Compound  Space group  Case  measured  Theory  Remark  Result
monoclinic MoZrHfO<sub>6</sub>  Cm, monoclinic  -  -  DFT-HSE06  -  largest single-site spin moment (m<sub>max</sub>) 1.784 μ_B
triclinic CuK<sub>6</sub>Si<sub>2</sub>O<sub>8</sub>  P-1, triclinic  P<sub>O</sub> defect (site 4 of 4), sublattice concentration 1/16  -  DFT-PBEsol  -  largest single-site spin moment (m<sub>max</sub>) 0.536 μ_B
Ta2VO6  P42/mnm  (100) surface, 9.5 Å film  -  sX-LDA  not the ground state  largest single-site spin moment (m<sub>max</sub>) 2.696 μ_B
tetragonal SnSr<sub>2</sub>O<sub>4</sub>  P4<sub>2</sub>/ncm, tetragonal  Mo<sub>Sn</sub> defect, sublattice concentration 1/4  -  DFT-r2SCAN  doubtful: differences from other cells or methods may come from unequal k-meshes, smearings or other settings  largest single-site spin moment (m<sub>max</sub>) 1.205 μ_B
orthorhombic GaCrAg<sub>2</sub>F<sub>8</sub>(010) surface  Cmmm, orthorhombic  11.4 Å thin film  -  DFT-r2SCAN  -  largest single-site spin moment (m<sub>max</sub>) 2.542 μ_B
tetragonal MnRb<sub>3</sub>H<sub>5</sub>  I4/mcm, tetragonal  -  -  mTASK  not the ground state  largest single-site spin moment (m<sub>max</sub>) 4.553 μ_B
MgInVCl6  P312  (11-20) surface, 12.6 Å film  -  DFT-r2SCAN  doubtful: the result may have an error that comes from the set-up or the analysis  largest single-site spin moment (m<sub>max</sub>) 1.839 μ_B
monoclinic VMg<sub>5</sub>O<sub>6</sub>(010) surface  C2/m, monoclinic  9.0 Å thin film  -  DFT-HSE06  -  largest single-site spin moment (m<sub>max</sub>) 2.242 μ_B
tetragonal BeMnSe<sub>2</sub>  P-4m2, tetragonal  -  -  DFT-HSE06  -  largest single-site spin moment (m<sub>max</sub>) 4.496 μ_B
orthorhombic MnTlCl<sub>3</sub>  Pnma, orthorhombic  -  MnTlCl3 (phase not stated): ordered moment = 4.7 μB (for Mn, 77 K)  DFT-r2SCAN  -  largest single-site spin moment (m<sub>max</sub>) 4.530 μ_B
tetragonal IrCs<sub>2</sub>FCl<sub>5</sub>  I4mm, tetragonal  -  -  DFT-HSE06  -  largest single-site spin moment (m<sub>max</sub>) 0.675 μ_B
monoclinic InMoO<sub>4</sub>  P2<sub>1</sub>/c, monoclinic  -  -  DFT-PBEsol  doubtful: differences from other cells or methods may come from unequal k-meshes, smearings or other settings  largest single-site spin moment (m<sub>max</sub>) 0.565 μ_B
beta-NiUO<sub>4</sub>  -  -  -  DFT-PBEsol  -  largest single-site spin moment (m<sub>max</sub>) 1.457 μ_B
rhombohedral OsBaF<sub>6</sub>(11-20) surface  R-3m, rhombohedral  3.8 Å thin film  -  HISS  -  largest single-site spin moment (m<sub>max</sub>) 1.280 μ_B
tetragonal WCoSr<sub>2</sub>O<sub>6</sub>(100) surface  I4/m, tetragonal  11.0 Å thin film  -  DFT-HSE06  not the ground state  largest single-site spin moment (m<sub>max</sub>) 2.625 μ_B
R-phase FeBiO<sub>3</sub>  -  -  ordered moment = 3.7 μB (perovskite, for Fe, neutron diffraction)  DFT-PBEsol  -  largest single-site spin moment (m<sub>max</sub>) 3.610 μ_B
cubic La<sub>2</sub>O<sub>3</sub>  Ia-3, cubic  W<sub>La</sub> defect (site 1 of 2), sublattice concentration 1/16  -  DFT-HSE06  doubtful: differences from other cells or methods may come from unequal k-meshes, smearings or other settings  largest single-site spin moment (m<sub>max</sub>) 1.794 μ_B
rhombohedral PuCaO<sub>4</sub>(11-20) surface  R-3m, rhombohedral  3.8 Å thin film  -  PBEsol+U+SOC  -  largest single-site spin moment (m<sub>max</sub>) 1.966 μ_B; maximum on-site orbital magnetic moment (absolute value) 1.658 μ_B
monoclinic MnBaAs<sub>2</sub>O<sub>8</sub>(100) surface  C2/m, monoclinic  8.1 Å thin film  -  HISS  not the ground state  largest single-site spin moment (m<sub>max</sub>) 2.563 μ_B
orthorhombic FeLaO<sub>3</sub>  Pnma, orthorhombic  -  ordered moment = 3.9 μB (orthorhombic perovskite, for Fe)  HISS  -  largest single-site spin moment (m<sub>max</sub>) 4.187 μ_B
tetragonal CrMo<sub>2</sub>TaN<sub>2</sub>  P4mm, tetragonal  W<sub>Ta</sub> defect, sublattice concentration 1/4  -  DFT-HSE06  doubtful  largest single-site spin moment (m<sub>max</sub>) 2.521 μ_B
perovskite RuYO<sub>3</sub>(001) surface  -  7.7 Å thin film  -  DFT-HSE06  -  largest single-site spin moment (m<sub>max</sub>) 1.829 μ_B
FeCu3Sb4Te4  Pm  -  -  HISS  not the ground state  largest single-site spin moment (m<sub>max</sub>) 2.890 μ_B; ΔE<sub>mix</sub> vs. Pnma CuSbTe and Pnma FeSbTe -1.489 meV per atom
O'3-NiNaO<sub>2</sub>(100) surface  C2/m, monoclinic  10.0 Å thin film  -  DFT-r2SCAN  -  largest single-site spin moment (m<sub>max</sub>) 0.855 μ_B
rhombohedral CrRbSe<sub>2</sub>  R3m, rhombohedral  -  -  mBEEF  -  largest single-site spin moment (m<sub>max</sub>) 3.256 μ_B
tetragonal SnZnCu<sub>2</sub>Se<sub>4</sub>  I-42m, tetragonal  Hf<sub>Cu</sub> defect, sublattice concentration 1/8  -  DFT-r2SCAN  -  largest single-site spin moment (m<sub>max</sub>) 0.139 μ_B
Li4NbFe3O12  P2  -  -  DFT-r2SCAN  not the ground state  largest single-site spin moment (m<sub>max</sub>) 2.360 μ_B
trigonal PbMnTeO<sub>6</sub>(11-20) surface  P312, trigonal  10.2 Å thin film  -  r2SCAN+rVV10  not the ground state  largest single-site spin moment (m<sub>max</sub>) 2.587 μ_B
MnGeO3  C2/c  (001) surface, 10.3 Å film  -  DFT-r2SCAN  not the ground state  largest single-site spin moment (m<sub>max</sub>) 4.381 μ_B
FeF<sub>2</sub>  -  (001) surface slab, ≈10-Å-thick layer  -  DFT-HSE06  not the ground state  largest single-site spin moment (m<sub>max</sub>) 3.603 μ_B
monoclinic H<sub>2</sub>MnAsO<sub>5</sub>  C2/c, monoclinic  -  -  DFT-r2SCAN  not the ground state  largest single-site spin moment (m<sub>max</sub>) 3.713 μ_B
cubic ReTl<sub>2</sub>Cl<sub>6</sub>(111) surface  Fm-3m, cubic  5.6 Å thin film  -  BLYP  not the ground state  largest single-site spin moment (m<sub>max</sub>) 2.102 μ_B